DFT results

We ran r2SCAN+SOC on Cu3Sn [P63/mmc] and found that its mean density of states in a window of roughly ±0.4 eV centred on EF is 0.269 states/eV per atom.
We ran DFT-PBE on a Ni(Pd) center in FePd (iron palladium) [R-3m] (12.5% Ni doping) and found that its mean density of states in a window of roughly ±0.4 eV centred on EF is 0.927 states/eV per atom, its spin polarization around the Fermi energy is -63.93 %, its total spin magnetic moment of the cell is 25.05 μB and its highest spin magnetic moment among all atomic sites is 2.819 μB.
We ran DFT (LDA) on theta-CuGa2 [P4/mmm] and found that its mean density of states in a window of roughly ±0.4 eV centred on EF is 0.239 states/eV per atom.
We ran TPSS on NbC (niobium carbide) [F-43m] and found that its mean density of states in a window of roughly ±0.4 eV centred on EF is 0.487 states/eV per atom.
We ran DFT (LDA) on a P(Se) center (next to 4 Ga and 2 In) in InGaSe2 [P4/mmm] (1-in-16 replacement) and found that its mean density of states in a window of roughly ±0.4 eV centred on EF is 0.389 states/eV per atom.
When an Au(Ag) center in Ag (silver) (1-in-27 replacement) is calculated with DFT-PBEsol (remark: doubtful), the mean density of states in a window of roughly ±0.4 eV centred on EF is 0.286 states/eV per atom.
When an O(N) center (site 1 of 4) in Ti3Mo3C2N4 [P3m1] (25% O doping) is calculated with DFT-PBE, the mean density of states in a window of roughly ±0.4 eV centred on EF is 0.510 states/eV per atom.
When Nb3CN2 [Amm2] is calculated with r2SCAN+SOC (remark: doubtful: the average over energy may be far from the value at the Fermi level itself, and can even change the other way), the mean density of states in a window of roughly ±0.4 eV centred on EF is 0.398 states/eV per atom.
We ran DFT (r2SCAN) on a neutral Sn(Ge) center (site 2 of 4) in SnGe4 [C2/m] (calculated in a cell of 30 atoms) and found that its mean density of states in a window of roughly ±0.4 eV centred on EF is 0.032 states/eV per atom.
When fcc scandium is calculated with DFT-PBEsol, the mean density of states in a window of roughly ±0.4 eV centred on EF is 1.800 states/eV per atom, the Hill shear modulus is 25.60 GPa, the modulus of elasticity (Hill average) is 66.37 GPa, the second-order elastic constant C11 is 73.89 GPa, the second-order elastic constant C12 is 44.51 GPa and the second-order elastic constant C44 is 37.13 GPa. In the lab, Sc (P63/mmc) shows a shear modulus of 29.1 GPa (CRC handbook value). In the lab, Sc (α, hcp, P63/mmc) shows a Young's modulus of 75.2 GPa (300 K).
When PdNiSi [P31m] is calculated with DFT-PBEsol, the mean density of states in a window of roughly ±0.4 eV centred on EF is 0.276 states/eV per atom.
When Ti5SnN6 [C2/m] is calculated with DFT-PBE, the mean density of states in a window of roughly ±0.4 eV centred on EF is 0.465 states/eV per atom.
We ran DFT-PBE on SnCSi10 [Cm] and found that its mean density of states in a window of roughly ±0.4 eV centred on EF is 0.097 states/eV per atom, its Hill shear modulus is 56.89 GPa, its modulus of elasticity (Hill average) is 140.4 GPa, its largest normal-mode wavenumber at the simulation cell's Brillouin-zone center is 650.6 1/cm and its mixing energy relative to SnSi5 and CSi5 in the Amm2 structure is 10.95 meV per atom.
When a neutral Sc-on-Nb antisite in ScNbC2 [R-3m] (28-atom cell) is calculated with DFT-PBEsol, the mean density of states in a window of roughly ±0.4 eV centred on EF is 0.234 states/eV per atom.
When a Mn(Fe) center (next to 8 Fe) in Fe9Co7 [Pm-3m] (5.56% Mn doping) is calculated with DFT-PBEsol, the mean density of states in a window of roughly ±0.4 eV centred on EF is 0.737 states/eV per atom, the spin polarization around the Fermi energy is -31.45 %, the total spin magnetic moment of the cell is 72.22 μB and the highest spin magnetic moment among all atomic sites is 2.727 μB.
We ran DFT-PBEsol on ScHfCu2 [P4/mmm] and found that its mean density of states in a window of roughly ±0.4 eV centred on EF is 0.984 states/eV per atom.